Computed values

| Formula | Symmetry | Case | Theory | Remark | Result | experiment |
|---|---|---|---|---|---|---|
| CaBi<sub>2</sub> | Cmcm, orthorhombic | - | the bands' velocities (r²SCAN, with PBEsol's spin-orbit correction) | - | unscreened free-carrier plasma energy (r2SCAN meta-GGA, any SOC correction included) 3.34 eV | - |
| ScZr4Te8 | C2/m | (111) surface | r²SCAN | - | surface energy per unit area 0.44 J/m2 | - |
| SrZnOTe | Cmcm, orthorhombic | - | r²SCAN | - | E<sub>f</sub> -1.71 eV per atom | - |
| Li4Nb3TeO12 | P1 | - | r²SCAN | - | modulus of elasticity in shear 77 GPa; Young's modulus 190 GPa | - |
| Ba2CaWO6 | I4/m | - | HSE06 | - | theoretical band gap 4.34 eV | optical gap = 3.6 eV (at room temperature, from the onset of optical absorption) |
| Zr<sub>2</sub>Se | Pnnm, orthorhombic | - | r²SCAN, with independent particles | - | thin-film extinction coefficient (k) at λ = 365 nm 2.54; real part of the film's complex refractive index at 365 nm 2.45 | - |
| Dy<sub>2</sub>BC | C2/m, monoclinic | - | linear response in r²SCAN | - | electron-phonon mass enhancement parameter λ 0.37 | - |
| TiNiSb | F-43m, cubic | - | r²SCAN+rVV10 | - | atomic volume 17.0 Å³/atom | volume = 16.92 Å³/atom (diffraction) |
| KCu<sub>5</sub>V<sub>3</sub>O<sub>13</sub> | P-1, triclinic | - | r²SCAN+U with independent particles and r²SCAN+U's gap, where absorption reaches 1 per μm | by direct transitions alone, 0.17 eV above the indirect gap | optical absorption edge taken at α = 1 μm⁻¹ 1.98 eV | - |
| stannite Cu2ZnGeS4 | I-42m | - | derived from AMSET without the carriers' screening of phonons (r²SCAN's bands fitted to HSE06's, with spin-orbit coupling), and from the phonons' Boltzmann equation (r²SCAN) | - | figure of merit zT at 600 K and optimal electron doping, with κ<sub>l</sub> scaled from its 300 K value 0.117 | - |
| Ti2SbP | P63/mmc | - | PBEsol | - | modulus of elasticity in shear 77 GPa; Young's modulus 192 GPa | - |
| Sr<sub>2</sub>FeUO<sub>6</sub> | P2<sub>1</sub>/c, monoclinic | - | r²SCAN+U | without scattering by spins | r2SCAN+U phonon thermal conductivity in the a direction at 300 K from Boltzmann transport theory 3.29 W/(m K); b-axis κ<sub>L</sub> at 300 K from the phonon BTE with r2SCAN+U 3.19 W/(m K); κ<sub>ph</sub> ∥ c (300 K, BTE, r2SCAN with Hubbard U) 3.33 W/(m K); lattice thermal conductivity along the most conductive direction at 300 K (BTE, r2SCAN+U) 3.52 W/(m K); directionally averaged isotopically pure lattice thermal conductivity κ<sub>lat</sub> at 300 K from the Boltzmann transport equation with r²SCAN+U 3.32 W/(m K) | - |